DFT results

orthorhombic Mn2NaHO2 in Cmc21 by r2SCAN → energy relative to the most stable decomposition products 43 meV per atom
orthorhombic manganese carbodiimide (MnCN2) in Pnma by r2SCAN+rVV10 → ΔEf -0.25 eV/atom
EuY3In4 in I4/mmm by r2SCAN → total magnetic moment per atom 0.00 μB/atom
HgNO3 in C2/m by r2SCAN+D4 → ρ_calc 5.61 g/cc
tetragonal VAg2KS4 in I-42m by PBE → ΔEf -0.65 eV/atom
monoclinic SnZr2BaSe6 in P21/m by HSE06+D3 → calculated band gap 0.75 eV
vacancy-ordered double perovskite cesium hexachlorotechnetate in Fm-3m by HSE06 → calculated band gap 3.26 eV
L-antimony(III) oxyfluoride in Pnma by r2SCAN+D4 → ρ_calc 5.30 g/cc, energy relative to the most stable decomposition products -9 meV per atom
tetragonal ZnPdNiHf in P4/nmm by r2SCAN → V/N 14.8 Å^3/atom
rhombohedral FeSiS3 in R3c by r2SCAN → ΔEf -0.45 eV/atom
rhombohedral InLaS2 in R-3m by HSE06 → calculated smallest direct gap 2.56 eV
rhombohedral bismuth orthoborate (BiBO3) in R3m by optB86b-vdW → V/N 12.1 Å^3/atom [experiment: BiBO3 (P21/c): volume = 13.07 Å³/atom (diffraction)]
rhombohedral GaIn2MnO6 in R3m by r2SCAN → ρ_calc 6.49 g/cc, atomization energy per atom 4.74 eV/atom
cubic PbPdLi2 in F-43m by r2SCAN → total magnetic moment per atom 0.00 μB/atom
TlLa2CuSe4 in Cmcm by r2SCAN → total magnetic moment per atom 0.00 μB/atom
Ca3LaSbTe3 in Pmma by r2SCAN → V/N 33.5 Å^3/atom